Simulation summary

DFT-r2SCAN gives CrVS₄ (space group P6̄m2) a density of states within about 0.2 eV of the Fermi energy of 0.142 states/eV per atom, a spin polarisation of the electronic states near the Fermi level of -41.28 % and a maximum atom-resolved spin moment of 0.943 μB.
DFT-r2SCAN gives SnGe₂O₆ (space group C222) a calculated min. direct gap of 3.375 eV.
Experimentally, unstrained LaAlO3 (R-3c) has a band gap of 5.6 eV (single crystal, optical measurement). DFT-r2SCAN gives cubic LaAlO₃ (space group Pm3̄m) (+2.25% [110]/[001] shear strain) a calculated min. direct gap of 3.913 eV.
GFN1-xTB (tight binding) gives ordered W₀.₂₅Mo₀.₇₅S₂ (space group Pmm2) (remark: doubtful: it relaxed to a cell whose proportions differ from the given one's by over 8%) a harmonic average of the effective mass of holes over crystal directions of 0.943 m0, a G_VRH of 27.85 GPa, a Young's modulus (Voigt–Reuss–Hill average) of 71.65 GPa and a Poisson's ratio from the Hill-averaged bulk and shear moduli of 0.286.